DFT results

Crystal	Space group	Case	experiment	Functional	Result
ordered In0.5Ga0.5Te	-	atomically thin sheet	-	GGA-PBEsol	cell length a 4.163 angstrom; b 7.205 angstrom; mean NN distance 2.677 angstrom; z_max − z_min of the atomic positions 5.281 angstrom; Te–neighbour distance averaged over the 3 closest atoms 2.753 angstrom
ordered Mg0.2Zn0.8O	R3m	Al atom occupying a Zn lattice site (site 3 of 4), 1 out of 12	-	GGA-PBE	cell length a 3.266 angstrom; unit-cell parameter c 39.85 angstrom; average of the 4 shortest interatomic distances from the doping site 1.816 angstrom; volumetric strain based on volume per atom -0.150 %
3R-LaCuO2	-	F atom occupying an O lattice site, 1 out of 16	-	GGA-PBE	cell length a 3.897 angstrom; unit-cell parameter c 16.86 angstrom; average nearest-neighbor distance at the doped site 1.909 angstrom; volumetric strain based on volume per atom 0.604 %
InGa2As3	R3	Si substituting for In (site 2 of 2), 1 in 4	-	GGA-PBEsol	cell length a 7.067 angstrom; unit-cell parameter c 19.98 angstrom; average of the 4 shortest interatomic distances from the doping site 2.391 angstrom; volumetric strain based on volume per atom -1.866 %
ordered Mg0.5Zn0.5O	P3m1	In atom occupying a Mg lattice site, -1.5% biaxial strain in the (0001) plane, 1/9 doping	-	GGA-PBEsol	cell length a 3.218 angstrom; unit-cell parameter c 5.304 angstrom; average of the 4 shortest interatomic distances from the doping site 2.087 angstrom; volumetric strain based on volume per atom 1.732 %
RuCu2Al3	Pmma	Fe substituting for Al (next to 6 Al, 4 Cu and 4 Ru), 1 in 12	-	GGA-PBEsol	cell length a 5.745 angstrom; b 3.008 angstrom; unit-cell parameter c 8.943 angstrom; average of the 14 shortest interatomic distances from the doping site 2.708 angstrom; volumetric strain based on volume per atom -0.507 %
Li-Mg-Pt-Sn compound LiMgPtSn	F-43m	-	a = 6.397 Å (diffraction)	GGA-PBEsol	cell length a 6.415 angstrom
GaAlNP	P3m1	Pb atom occupying a Ga lattice site (next to 4 N), x_Pb = 12.5%	-	GGA-PBEsol	cell length a 3.541 angstrom; unit-cell parameter c 11.58 angstrom; average of the 4 shortest interatomic distances from the doping site 2.354 angstrom; volumetric strain based on volume per atom 3.435 %
4H-Ag	-	-	a = 2.886, c = 10 Å (diffraction)	GGA-PBEsol	cell length a 2.870 angstrom; unit-cell parameter c 9.371 angstrom
Ag2Cu3Cl4Br	R3m	-	-	GGA-PBE	cell length a 3.940 angstrom; unit-cell parameter c 51.50 angstrom; mass density 4.519 g/cc; mean NN distance 2.415 angstrom; minimum nearest-neighbour distance 2.311 angstrom
rock salt HfC	Fm-3m	Zr atom occupying a Hf lattice site, 1 out of 16	-	GGA-PBEsol	cell length a 4.621 angstrom; average of the 6 shortest interatomic distances from the doping site 2.319 angstrom; volumetric strain based on volume per atom 0.183 %
Ga6N3P2As	P3m1	Mg atom occupying a Ga lattice site (site 1 of 6), x_Mg = 5.56%	-	r²SCAN	cell length a 3.524 angstrom; unit-cell parameter c 17.83 angstrom; average of the 4 shortest interatomic distances from the doping site 2.383 angstrom; volumetric strain based on volume per atom 0.148 %
BaMg2Bi2	P-3m1	Sb substituting for Bi, 1 in 12	-	r²SCAN	cell length a 4.869 angstrom; unit-cell parameter c 8.285 angstrom; average of the 4 shortest interatomic distances from the doping site 2.915 angstrom; volumetric strain based on volume per atom -0.419 %
SiGe	C2/m	N substituting for Ge, under -1% of biaxial strain in the (11-20) plane ({110} on the underlying cubic axes), 12.5% N	-	GGA-PBEsol	cell length a 6.721 angstrom; b 3.772 angstrom; unit-cell parameter c 6.713 angstrom; average of the 4 shortest interatomic distances from the doping site 2.188 angstrom; volumetric strain based on volume per atom -4.266 %
ordered In0.5Ga0.5N	P-4m2	-	-	GGA-PBEsol	cell length a 3.334 angstrom; unit-cell parameter c 4.777 angstrom
Al4Ga3P5As2	R3m	Pb atom occupying an Al lattice site (site 4 of 4), x_Pb = 25%	-	GGA-PBEsol	cell length a 3.937 angstrom; unit-cell parameter c 69.79 angstrom; average of the 4 shortest interatomic distances from the doping site 2.707 angstrom; volumetric strain based on volume per atom 6.155 %
hafnium tin sulfide (HfSnS4)	Imma	P atom occupying a S lattice site (next to 1 Hf and 2 Sn), 1 out of 16	-	GGA-PBE	cell length a 7.278 angstrom; b 7.467 angstrom; unit-cell parameter c 10.82 angstrom; average of the 3 shortest interatomic distances from the doping site 2.650 angstrom; volumetric strain based on volume per atom 1.777 %
hafnium zirconium selenide (Hf2ZrSe6)	P-3m1	-	-	PBE+D3(BJ)	cell length a 3.732 angstrom; unit-cell parameter c 18.16 angstrom
MgZn4Se3Te2	Cm	-	-	r²SCAN	cell length a 13.83 angstrom; b 4.181 angstrom; unit-cell parameter c 10.24 angstrom
Mg2CdPAs	P3m1	Al atom occupying a Cd lattice site, 1 out of 6	-	GGA-PBE	cell length a 4.245 angstrom; unit-cell parameter c 6.784 angstrom; average of the 4 shortest interatomic distances from the doping site 2.486 angstrom; volumetric strain based on volume per atom -0.374 %
1T-HfS2	P-3m1	Cl atom occupying a S lattice site, -3% biaxial strain in the (0001) plane, 1/18 doping	-	PBE+D3(BJ)	cell length a 3.497 angstrom; unit-cell parameter c 5.848 angstrom; average of the 3 shortest interatomic distances from the doping site 2.632 angstrom; volumetric strain based on volume per atom 0.473 %
Sn3S2Se4	P3m1	-	-	r²SCAN+D3(BJ)	cell length a 3.770 angstrom; unit-cell parameter c 18.48 angstrom
Ni	Fm-3m	-	a = 3.524 Å (fcc), density 8.9 g/cm³ (cubic, 293 K)	GGA-PBE	cell length a 3.517 angstrom; mass density 8.960 g/cc; mean NN distance 2.487 angstrom; minimum nearest-neighbour distance 2.487 angstrom
CdZnTe2	R3m	-	-	GGA-PBE	cell length a 4.519 angstrom; unit-cell parameter c 22.26 angstrom